First-principles data

formula, space group, theory, remark, result, experiment
KAl3(SO4)2(OH)6, R-3m, revPBE, -, vL 5.65 km/s; transverse sound speed cT 3.60 km/s; Debye temperature TD 508 K, -
alamosite (PbSiO3), -, r²SCAN, -, mean atomic volume 14.9 Å³/atom, volume = 14.93 Å³/atom (diffraction)
diamond cubic Si, -, RPBE, -, incompressibility 85 GPa, bulk modulus = 98.8 GPa (isothermal)
perovskite KCuF3, I4/mcm, HSEsol, in its own antiferromagnetic order, total magnetic moment per atom 0.00 μB per atom, -
orthorhombic EuF3, -, r²SCAN, -, calculated minimum vertical gap between the valence and conduction bands 0.80 eV, -
Be2SiO4, R-3, r2SCAN+D4, -, mean atomic volume 8.7 Å³/atom, volume = 8.82 Å³/atom (diffraction)
L12 LuPt3, -, LAK, -, total magnetic moment per atom 0.00 μB per atom, -
vacancy-ordered double perovskite Cs2TeBr6, -, vdW-DF-cx, -, a-axis length 10.874 angstrom, a = 10.873 Å (diffraction)
spinel CdSc2S4, -, HSE06+D3, -, mean atomic volume 21.5 Å³/atom, -
perovskite KZnF3, Pm-3m, GGA-PBEsol, "of the electrons alone, at long wavelengths", refraction index 1.56; n_max − n_min 0.000, refractive index = 1.53 (at 589 nm)
HgCr2S4, Fd-3m, r²SCAN, -, total magnetic moment per atom 0.86 μB per atom, "saturation moment per atom = 0.78 μB (spinel, in a saturating field, metamagnetic, spiral order in zero field)"
EuCdGeS4, Ama2, vdW-DF2, -, spin magnetic moment of Eu 6.78 μ_B, -